DFT results

At the DFT (LDA) level, rock-salt AgCl [Fm-3m] (+1% biaxial strain in the (001) plane, other dimensions held) (remark: without LO-TO splitting) shows a highest optical phonon frequency at Γ of 132 cm^-1. In experiments on unstrained AgCl (Fm-3m), the highest zone-centre phonon is 105 cm⁻¹ (290 K, far-infrared reflection). At the DFT-r2SCAN level, tetragonal WO3 [P4/ncc] (+2.4% biaxial strain in the (001) plane) shows a half-trace of the in-plane stress tensor (compression negative) of 3.968 GPa.